Computed values

In experiments on unstrained V2O5 (Pmmn), the smallest direct gap is 2.3 eV (powder, diffuse reflectance). According to PBE0, shcherbinaite (V2O5) (uniaxial [010] strain of +4.5%, laterally clamped) (remark: doubtful: it relaxed to a cell whose proportions differ from the given one's by over 8%) has a calculated smallest direct gap of 4.774 eV and a uniaxial stress, positive in tension of 7.517 GPa.
At the MVS level, LiNbO3-type ZnGeO3 (space group R3c) (+1% uniaxial strain along [11-20]) shows a calculated smallest direct gap of 2.858 eV.
According to r2SCANh, RbAgTe (space group P6_3/mmc) has a calculated smallest direct gap of 1.339 eV.
According to HSE, NaAg3HfSe4 (space group P-43m) has a calculated smallest direct gap of 2.673 eV.